Computed values

formula; symmetry; case; method; remark; result; expt.
O5 Sc2 Sr2; C2/m, monoclinic; 10 GPa; SevenNet-0 (machine-learned potential); -; atomic volume 13.3 Å^3/atom; -
Ba3GeO5; P-43m; -; PBEsol; -; compression modulus 78 GPa; -
In2S; Cmcm; -4.5% biaxial strain in the (001) plane; r²SCAN; -; atomic volume 22.8 Å^3/atom; -
titanite-type CaGe2O5; C2/c; -1% uniaxial strain along [010]; HSE06; -; computed bandgap energy 4.70 eV; -
ScAuIn5; P4/mmm; -; r²SCAN; -; "phonon-limited basal-plane resistivity at room temperature 25.76 μΩ cm; c-axis electron-phonon resistivity at room temperature 45.16 μΩ cm; electron-phonon coupling constant λ 0.778; mean free path le of conduction electrons at room temperature 5.180 nm"; -
Ga1 Ir1 V6; Pm-3, cubic; -; HSE06; without LO-TO splitting; highest optical phonon frequency at Γ 324 cm-1; -
chalcopyrite AgGaS2; -; under biaxial strain of -1.5% in the (110) plane; HSE06; -; atomic volume 21.4 Å^3/atom; unstrained AgGaS2 (I-42d): volume 21.30 Å³/atom (diffraction)
As1 In3 P2; I-4m2, tetragonal; -; r²SCAN; -; "density 5.003 g/cm3; average nearest-neighbor distance 2.577 Å; lattice parameter a 4.225 Å; c 17.90 Å; average distance from the In site to its 4 nearest neighbors 2.586 Å"; -
Cu1 Ge1 Te1; Pmn21, orthorhombic; lattice parameters set to PdGeTe values; r²SCAN; -; room-temperature resistivity 31.5 μΩ cm; -
In1 Pd3; Pm-3m, cubic; -; TPSS; -; atomic volume 16.0 Å^3/atom; -
CdAlInS4; I-4; -; PET-OMat-S (machine-learned potential); -; "G_Hill 9.73 GPa; isotropic Young's modulus in the Voigt–Reuss–Hill (VRH) scheme 23.47 GPa; max. Γ phonon freq. (computed cell) 420.3 cm-1; enthalpy of mixing ΔH_mix from the I4/m end members CdIn2S4 and CdAl2S4 5.183 meV/atom; Poisson's ratio (Hill) 0.206; vL (polycrystal) 2.742 km s⁻¹"; -
Ti4GaC2P; P-6m2; -; OFR2; -; atomic volume 13.0 Å^3/atom; -